Computed values

Sb2Se2Te in R3m
functional: B1WC
calculated smallest direct gap: 0.861 eV

RbFeCl₃ in Pm-3m, No. 221, -0.75% [001] uniaxial strain
functional: SCAN+rVV10
remark: doubtful: the average over energy may be far from the value at the Fermi level itself, and can even change the other way
density of states within about 0.4 eV of the Fermi level: 0.561 states/eV per atom

InB₄PSb₄ in I-4, No. 82
functional: PBEsol
energy of formation: 0.33 eV/atom

SrCd₂As₂ in P-3m1, No. 164, +0.8% [0001] uniaxial strain
functional: r²SCAN
lattice constant a: 4.473 Å
lattice constant c: 7.511 Å
density: 5.899 g/cm³
mean distance to the nearest neighbour: 2.822 Å
shortest distance from Sr to its first shell of neighbours: 3.200 Å
longest distance from Sr to its first shell of neighbours: 3.200 Å
experimental value: unstrained SrCd2As2 (P-3m1): a = 4.46, c = 7.42 Å

Ti₈Rh in I4/mmm, No. 139
functional: BEEF-vdW
energy of formation: -0.14 eV/atom

PuCo₂Si₂ in Fmmm, No. 69, +0.75% [100] uniaxial strain
functional: PBEsol
longest distance from Si to its first shell of neighbours: 2.469 Å
mean transverse strain: -0.162 %

In₂AlGaS₄ in P1, No. 1
functional: PBEsol
median energy of the optical transitions: 3.585 eV

SrAg₂Se₂ in C2/c, No. 15
functional: PBEsol
remark: doubtful: it relaxed to a cell whose proportions differ from the given one's by over 8%
hole mass (harmonic mean over directions): 0.599 m_e